HgPbTe2 in C2/m, #12 was studied in PBEsol, where its atomic volume equals 30 Å^3/atom.
Ni5Pd5Ta2 in Pmmm, #47 was studied in PBEsol, where its atomic volume equals 13 Å^3/atom.
GeMn4SiW2 in P4/mmm, #123 was studied in BEEF-vdW, where its atomic volume equals 13 Å^3/atom.
Bi2Cu3O6Y in C2/m, #12 was studied in PBEsol, where its atomic volume equals 16 Å^3/atom.
Within MACE-MPA-0 (machine-learned potential), plutonium(III) oxysulfide in P-3m1, #164 is found to have an atomic volume of 17 Å^3/atom. When Pu2O2S (P-3m1) is measured, the volume is 18.13 Å³/atom (diffraction).
Within HSE06, Zr4Pd5In in P4/mmm (-1% uniaxial strain along [110]) is found to have an atomic volume of 18 Å^3/atom.
Pt5SSe8Te in P3m1, #156 (ε_biax = -1% in the (0001) plane) was studied in r²SCAN+D3(BJ), where its atomic volume equals 21 Å^3/atom.
Ga6InP4Sb3 in Cm, #8 (uniaxial strain ∥ [010]: +1.5%) was studied in WC, where its atomic volume equals 25 Å^3/atom.
Mg3N4PbSr in Cm, #8 (uniaxial strain ∥ [001]: +3%) was studied in PBEsol, where its atomic volume equals 15 Å^3/atom.
BC2V6 in R-3 (+1% biaxial strain in the (0001) plane) was studied in SevenNet-0 (machine-learned potential), where its atomic volume equals 11 Å^3/atom.
Within PBEsol, Au5CoNi2 in I4/mmm is found to have an atomic volume of 15 Å^3/atom.
MgAgAs-type ErNiSb (ε_biax = +1% in the (110) plane) was studied in r2SCAN, where its atomic volume equals 21 Å^3/atom. When unstrained ErNiSb (F-43m) is measured, the volume is 20.55 Å³/atom (diffraction).
Within PET-OMat-S (machine-learned potential), Cd3SnSe4 in I-42m is found to have an atomic volume of 32 Å^3/atom.
S3SeZr2 in Fmm2, #42 was studied in HSE06+D3(BJ), where its atomic volume equals 18 Å^3/atom.
Within N12, TiNb5Ir2 in P-4m2 is found to have an atomic volume of 17 Å^3/atom.
Ag3BiSe4 in I-42m, #121 was studied in r2SCAN, where its atomic volume equals 28 Å^3/atom.